Calculated properties

| crystal | symmetry | method | remark | net spin moment [Bohr magnetons per atom] | lab value |
|---|---|---|---|---|---|
| CoNiAl2 | Fm-3m, #225 | r²SCAN | - | 0.30 | - |
| Cs6Ag3Ta2SbTe12 | Fddd, #70 | r²SCAN+rVV10 | - | 0.00 | - |
| Bi2In13Se21 | P-3, #147 | r²SCAN+rVV10 | - | 0.00 | - |
| In2SnO4 | Fd-3m | r²SCAN | - | 0.00 | - |
| CaTi2O5 | Cmcm, #63 | r²SCAN | - | 0.00 | - |
| Cs2Mg2Se2S | I4/mmm | HSE06 | - | 0.00 | - |
| ZrMnSi | P4/nmm, #129 | r²SCAN | - | 0.00 | - |
| hafnium disulphide | Fd-3m, #227 | r²SCAN+D4 | - | 0.00 | - |
| TbMg2 Laves phase | - | r²SCAN | 4f moments left out | 0.00 | - |
| Cr3O5 | Cmcm | r²SCAN | - | 1.00 | - |
| Pd2Se | I4/mmm, #139 | r²SCAN | - | 0.00 | - |
| Fe2O3 | Pnnm | HSE06 | - | 0.00 | Fe2O3 (γ): saturation moment per atom 0.46 μB (0 K) |
| BaSrCdMoO6 | R-3 | r²SCAN+rVV10 | - | 0.00 | - |
| Cs2Nb3Sb3 | P-6m2 | r²SCAN+rVV10 | the magnetic order is undecided | 0.00 | - |
| Heusler Co2TiGe | - | r²SCAN | - | 0.50 | net moment 0.497 μB/atom (roughly, at 2 K, by SQUID magnetometry, on a polycrystal) |
| CoCu6Sn6Sb2 | P-3m1 | r²SCAN | the magnetic order is undecided | 0.00 | - |
| Cr2ZrTe4 | P-3m1 | r²SCAN+rVV10 | - | 0.90 | - |
| Ag6Be2GaSn2MoTe12 | Fmm2 | r²SCAN+rVV10 | the magnetic order is undecided | 0.04 | - |
| Ni(VO)2(PO4)2 | P21/c | r²SCAN+U | - | 0.00 | - |
| Hf2SnO5 | P21/c, #14 | HSE06 | - | 0.00 | - |
| TiSn2O6 | Cmm2 | HSE06 | - | 0.00 | - |
| ScTi8O6 | P2/c | r²SCAN | - | 0.00 | - |
| Cu2Ti3O7 | P-1, #2 | r²SCAN | - | 0.00 | - |
| Hf2ReCo | Fm-3m, #225 | r²SCAN | - | 0.00 | - |